{"compound": "Mg₂SnSiN₄(100) slab", "space_group": "I-4", "system": "9.5 Å film", "method": "PBE", "ionization energy [eV]": 5.33}
{"compound": "3R-MoS₂", "system": "2D form, 4 layers", "method": "LDA", "remark": "doubtful", "CBM depth below vacuum [eV]": 4.68, "expt.": "MoS2 (P63/mmc): electron affinity 4 eV"}
{"compound": "Fe-Sn compound Fe₃Sn", "space_group": "P6₃/mmc", "method": "PBEsol", "average volume per atom [Å³/atom]": 13.2, "expt.": "volume 13.98 Å³/atom (diffraction)"}
{"compound": "CaCdSbI", "space_group": "Pmm2", "method": "PET-OMat-S+D3(BJ) (machine-learned potential)", "average volume per atom [Å³/atom]": 41.6}
{"compound": "Sc2InGaO6", "space_group": "R3", "system": "Zn substituting for Ga, 1 in 4", "method": "PBEsol", "total magnetization of the cell [μ_B]": 1, "max. atomic spin moment m_s [μ_B]": 0.109}
{"compound": "TaNbSSe3", "space_group": "P3m1", "system": "Te substituting for Se (site 2 of 6), 1 in 18", "method": "PBE+D3(BJ)", "ΔE_sub [eV]": 0.77}
{"compound": "chalcopyrite CuAlS2", "space_group": "I-42d", "system": "Ni substituting for Cu, 1 in 8", "method": "PET-OMat-S (machine-learned potential)", "ΔE_sub [eV]": 0.72}
{"compound": "MnB2", "space_group": "P6/mmm", "system": "neutral N interstitial, 24-atom cell, B-rich", "method": "r2SCAN", "remark": "doubtful: it includes the strain energy of another functional's geometry", "defect formation energy [eV]": 6.44}
{"compound": "scandium niobium carbide ScNbC₂", "space_group": "R-3m", "system": "(10-10) surface plane, 3.7 Å film", "method": "AM05", "CBM depth below vacuum [eV]": 3.15}
{"compound": "SnGeSeTe", "space_group": "P4mm", "system": "(110) surface, 11.8 Å film", "method": "TPSS", "calculated minimum vertical band gap [eV]": 0.673}
{"compound": "HfSi₂C₃(110) slab", "space_group": "Cmc2₁", "system": "5.0 Å film", "method": "PBEsol", "ionization energy [eV]": 3.77}
{"compound": "Ga2NAs", "space_group": "P3m1", "method": "WC", "mean density of states in a window of roughly ±0.2 eV centred on E_F [states/eV per atom]": 0.141}
{"compound": "scandium manganese oxide ScMnO₃", "space_group": "P6₃cm", "system": "Y atom occupying a Sc lattice site (site 1 of 2), 1 in 6", "method": "LDA", "mean density of states in a window of roughly ±0.4 eV centred on E_F [states/eV per atom]": 0.155, "spin polarization near the Fermi level [%]": -9.82, "total magnetization of the cell [μ_B]": 22.57, "max. atomic spin moment m_s [μ_B]": 3.428}
{"compound": "zirconium titanium nitride ZrTiN", "space_group": "Pmn2₁", "method": "PET-MAD-S 1.6 (machine-learned potential)", "lowest ω_opt(Γ) (< 0 if imaginary) [1/cm]": 101.5}
{"compound": "stannite-type Cu₂CoSnS₄", "system": "Fe atom occupying a Co lattice site, 1 in 4", "method": "r2SCAN+rVV10", "total magnetization of the cell [μ_B]": 1, "max. atomic spin moment m_s [μ_B]": 3.197}
{"compound": "w-BN", "space_group": "P63mc", "system": "(11-20) surface, 11.5 Å film", "method": "LDA", "remark": "doubtful: it includes the strain energy of another functional's geometry", "surface energy [J/m^2]": 2.73}
{"compound": "Au-Cu-Sn compound AuCuSn₂", "space_group": "P-3m1", "method": "PET-MAD-S 1.6 (machine-learned potential)", "G_VRH [GPa]": 27.68, "Hill Young's modulus E_H [GPa]": 74.69, "second-order elastic constant C11 [GPa]": 111.2, "second-order elastic constant C12 [GPa]": 71.55, "second-order elastic constant C13 [GPa]": 56.21, "second-order elastic constant C33 [GPa]": 154.4}
{"compound": "indium arsenide InAs", "system": "slab model of the (110) surface, about 13 Å thick", "method": "PBE", "a-axis lattice constant [Å]": 4.376, "b [Å]": 6.188, "average nearest-neighbor distance [Å]": 2.663, "thickness t measured between outermost atomic centres [Å]": 11.47}
{"compound": "niobium molybdenum sulfide NbMoS₄", "space_group": "R3m", "system": "neutral interstitial S, 24-atom cell", "method": "GFN1-xTB (tight binding)", "mean density of states in a window of roughly ±0.4 eV centred on E_F [states/eV per atom]": 0.339}
{"compound": "CsSrICl₂", "space_group": "P4mm", "method": "PBEsol", "remark": "doubtful: it includes the strain energy of another functional's geometry", "formation energy [eV atom⁻¹]": -2.16}
{"compound": "In₃Ga₂P₂As₃(11-20) slab", "space_group": "R3m", "system": "6.2 Å film", "method": "r2SCAN", "ionization energy [eV]": 5.31}
{"compound": "wurtzite GaAs(10-10) slab", "system": "13.9 Å film", "method": "PBE+D3(BJ)", "CBM depth below vacuum [eV]": 3.86, "expt.": "GaAs (F-43m): electron affinity 4.07 eV (300 K)"}
{"compound": "lithium zinc cadmium phosphide Li₄ZnCd₃P₄", "space_group": "P-43m", "method": "PBE", "density [g cm⁻³]": 4.184, "average nearest-neighbor distance [Å]": 2.580, "a-axis lattice constant [Å]": 6.037, "average bond length from Zn to its 4 closest atoms [Å]": 2.510, "average bond length from Cd to its 4 closest atoms [Å]": 2.650}
{"compound": "indium gallium zinc oxide InGaZnO₄", "space_group": "R3m", "system": "Cd atom occupying a Ga lattice site, 1 in 4", "method": "PBE", "remark": "doubtful: the moment doesn't fit the electron count, so bands are partly filled on this k-mesh", "total magnetization of the cell [μ_B]": 0.898, "max. atomic spin moment m_s [μ_B]": 0.136}
{"compound": "sodium manganese phosphide NaMnP", "space_group": "P4/nmm", "system": "(100) surface plane, 5.6 Å film", "method": "PBE", "mean density of states in a window of roughly ±0.2 eV centred on E_F [states/eV per atom]": 0.545, "spin polarization near the Fermi level [%]": -46.35, "max. atomic spin moment m_s [μ_B]": 2.863}
{"compound": "ordered Ga₀.₅Al₀.₅N", "space_group": "P3m1", "system": "Si atom occupying a N lattice site (site 6 of 6), 1 in 24", "method": "r2SCAN", "ΔE_sub [eV]": 6.92}
{"compound": "HInO₂", "space_group": "Pmn2₁", "method": "LDA", "remark": "doubtful", "minimum nearest-neighbour distance [Å]": 1.149}
{"compound": "Na3LiI4", "space_group": "R-3m", "method": "r2SCAN", "remark": "doubtful: it includes the strain energy of another functional's geometry", "formation energy [eV atom⁻¹]": -1.57}
{"compound": "L1₁-ordered PtCu", "method": "PBE", "remark": "doubtful", "mean density of states in a window of roughly ±0.2 eV centred on E_F [states/eV per atom]": 0.438}
{"compound": "ordered AlP₀.₅As₀.₅(11-20) slab", "space_group": "P3m1", "system": "7.8 Å film", "method": "PBEsol", "remark": "doubtful: it includes the strain energy of another functional's geometry", "surface energy [J/m^2]": 0.79}
{"compound": "MgZnSiO4", "space_group": "Imma", "system": "neutral O vacancy (next to 1 Mg, 2 Si and 1 Zn), 28-atom cell", "method": "HSE06+D3(BJ)", "calculated widest DOS gap near the Fermi level E_F [eV]": 3.076, "calculated gap between the highest occupied and lowest unoccupied levels [eV]": 3.076}
{"compound": "C1b MnPtSb(110) slab", "system": "6.6 Å film", "method": "BLYP", "max. atomic spin moment m_s [μ_B]": 4.053}